LiNbS<sub>2</sub> (P-3m1)
functional: DFT (PBEsol)
formation energy: -1.15 eV/atom

CoCuAl2 (Pmc21)
functional: DFT (PBEsol)
density: 5.943 g/cm³
mean distance to the nearest neighbour: 2.444 Å
lattice constant a: 4.026 Å
lattice constant b: 5.025 Å
lattice constant c: 4.875 Å
mean distance from the Cu site to its 11 nearest neighbours: 2.562 Å

NbZr2TiO8 (P-4m2)
functional: PW91
remark: doubtful
density of states within about 0.4 eV of the Fermi level: 0.306 states/eV per atom
spin polarisation near the Fermi level: 37.01 %

CrNbC2 (P-6m2)
functional: DFT (PBE)
density of states within about 0.2 eV of the Fermi level: 0.585 states/eV per atom
mean Fermi velocity: 2.971 10⁵ m/s

InGa<sub>5</sub>P<sub>6</sub> (Cm), -1.5% biaxial strain in the (001) plane
functional: DFT (PBE)
remark: doubtful
mean electronic relative permittivity: 10.72
long-wavelength refractive index (mean over directions): 3.274

Y<sub>2</sub>TaSbO<sub>8</sub> (Cm)
functional: MACE-MPA-0 (machine-learned potential)
bulk modulus: 112 GPa

Fe<sub>2</sub>CoPt<sub>2</sub> (I4mm)
functional: DFT-LDA
density of states within about 0.2 eV of the Fermi level: 0.963 states/eV per atom
spin polarisation near the Fermi level: -9.79 %
largest spin moment on one atom: 2.607 μB

δ′-NbN (P6<sub>3</sub>/mmc), +3% biaxial strain in the (0001) plane
functional: DFT (r2SCAN)
volume: 11.1 Å³/atom
lab value: unstrained NbN (P63/mmc): volume = 10.55 Å³/atom (diffraction)